r2SCAN+rVV10 gives AuTaO3 in P2/m, No. 10 an enthalpy of formation of -2.06 eV atom⁻¹. r2SCAN predicts that W2B in I4/mcm has a V/N of 12.3 Å³ per atom. As measured, W2B (I4/mcm) has a volume of 12.26 Å³/atom (diffraction). r2SCAN predicts that V5Si3 in I4/mcm has a V/N of 13.0 Å³ per atom. Experimentally, it has a volume of 13.21 Å³/atom (diffraction). r2SCAN predicts that a (001)-oriented Ca2CoMnN2 surface in P42/mnm, No. 136 has an electron work function of 2.80 eV. r2SCAN+rVV10 gives Cs2Cd5SnSe8 in C2/c, No. 15 (temperature: 300) a largest principal value of the r2SCAN BTE lattice thermal conductivity tensor at room temperature of 0.39 W/mK, an isotopically pure average lattice thermal conductivity at room temperature (r2SCAN, BTE) of 0.35 W/mK, a four-phonon (4ph) share of scattering among the phonons responsible for heat transport at room temperature from the Peierls–Boltzmann equation in r2SCAN of 27.7 %, a κ-weighted median phonon MFP (r2SCAN, BTE, 300 K) of 4.6 nm, a r2SCAN phonon thermal conductivity in the a direction at room temperature from Boltzmann transport theory of 0.38 W/mK and a κL along b at room temperature (r2SCAN, phonon BTE) of 0.39 W/mK. r2SCAN gives a (11-21)-oriented Mn3SnGe2 surface in P6/mmm, No. 191 a surface energy of 1.07 J/m2. r2SCAN+rVV10, for the best-conducting or the mean polarisation predicts that Li2PdSn in F-43m, No. 216 (remark: above a zero of ε1 at 2.82 eV that is too damped to count) has an energy ħω_pl of the lowest plasma resonance (highest-conductivity or mean polarisation) of 13.15 eV. G0W0 with spin-orbit coupling predicts that MoTeSe in Pnma has a calculated band gap Eg of 1.30 eV. r2SCAN gives K2SiS4 in C2/m an enthalpy of formation of -1.11 eV atom⁻¹. r2SCAN+rVV10 predicts that a (100)-oriented AlAs7 surface in P213, No. 198 has a surface energy of 0.26 J/m2. r2SCAN gives MgCo2O4 in P2/m, No. 10 a net magnetization of 0.00 μB/atom. phonons alone in PBEsol, with the spins held in order, at 300 K gives MnFeCo4AlSi in P4/mmm, No. 123 a phonon-limited electrical resistivity at room temperature of 10.35 μΩ·cm. derived from AMSET without the carriers' screening of phonons (r2SCAN's bands fitted to HSE06's, with spin-orbit coupling), and from the phonons' Boltzmann equation (r2SCAN) predicts that Ra2YBiO6 in Fm-3m, No. 225 (temperature: 300) has a dimensionless figure of merit at 900 K, optimised over electron concentration, with the phonon thermal conductivity scaled from 300 K of 0.27. r2SCAN+rVV10 gives bismuthinite (Bi2S3) in Pnma a ρ of 6.81 g/cc, a formation energy ΔEcp relative to the most competing phases of -83 meV per atom and an E_coh of 3.30 eV atom⁻¹. Measurements on it find a density of 6.78 g/cm³ (bismuthinite, natural mineral) and a cohesive energy of 2.89 eV per atom (heats of formation). r2SCAN gives SnBrF in Pnma, No. 62 an electronic contribution to the dielectric constant from r2SCAN of 4.05. r2SCAN+rVV10 predicts that Li5Mg2Cu4Ge4 in F-43m, No. 216 has an elastic shear modulus of 49 GPa and a modulus of elasticity in tension of 119 GPa. HSE06 predicts that AlVO4 in P-1, No. 2 has a largest principal value of the lattice thermal conductivity tensor at room temperature (HSE06, phonon BTE) of 9.70 W/mK. LDA against the same mixture relaxed again predicts that Zr5TiN6 in P-3m1, No. 164 (compare: mixture) has an energy above the competing phase assemblage in the local-density approximation of 28 meV per atom. r2SCAN+U predicts that NiPtO3 in P21/c, No. 14 has a maximum magnetic moment on an individual atom of 1.65 μB, a magnetic polarization J of 0.00 T and an energy by which FM order is favored over the best competing order of -1 meV per magnetic atom. HSE06+D3 predicts that Ag2InGaTe4 in I-42m has an enthalpy of formation of -0.28 eV atom⁻¹. HSE06 predicts that K2NbSbO6 in Fm-3m, No. 225 (carriers: electrons) has a HSE06 minimum same-k energy spacing from the lowest conduction band to the next near the conduction band minimum (up to 5 eV) of 0.66 eV. HSE06 gives Ba4BiSb3O12 in R-3 a calculated band gap Eg of 2.02 eV. r2SCAN predicts that half-Heusler LaPtBi in F-43m has an enthalpy of formation of -1.17 eV atom⁻¹. r2SCAN+rVV10 gives KNa2CoV2O8 in P-3, No. 147 a ρ of 3.66 g/cc, a formation energy ΔEcp relative to the most competing phases of 32 meV per atom and an E_coh of 5.18 eV atom⁻¹. r2SCAN predicts that a (10-1)-oriented NaAl4W3Re4O27 surface in P21, No. 4 has an electron work function of 5.34 eV. r2SCAN predicts that a (10-14)-oriented Sc3TaS7 surface in R-3, No. 148 has a surface energy of 0.45 J/m2. Boltzmann equation in r2SCAN predicts that K3Na2AlGe2S8 in C2, No. 5 has a fraction of the phonon thermal conductivity carried by interband tunneling at room temperature (r2SCAN BTE) of 33.91 %, an anisotropy factor κ_lat(max)/κ_lat(min) at room temperature from the BTE with the r2SCAN meta-GGA of 2.72, a lattice thermal conductivity along the least conductive direction at room temperature (BTE, r2SCAN) of 0.45 W/mK, an average phonon broadening relative to mode frequency at room temperature from the BTE with the r2SCAN functional of 5.89 % and a lattice thermal conductivity (κxx + κyy + κzz)/3 at room temperature in r2SCAN of 0.73 W/mK. r2SCAN+rVV10 predicts that Rb4ZnP2 in R-3m, No. 166 has an enthalpy of formation of -0.49 eV atom⁻¹. r2SCAN predicts that Li2BC5 in Cmcm, No. 63 has an enthalpy of formation of -0.15 eV atom⁻¹. HSE06+D3 gives NaGeN in R3m, No. 160 a net magnetization of 0.00 μB/atom. r2SCAN+U, of the electrons alone, at long wavelengths predicts that Nb2Mo3O14 in P21/m has a real part of the refractive index of 2.228 and a birefringence of 0.268. DD-RSH-CAM with spin-orbit coupling gives LaLuSc2O6 in Pmc21, No. 26 a calculated smallest vertical gap relative to the band gap Eg, both from DD-RSH-CAM of 0.02 eV.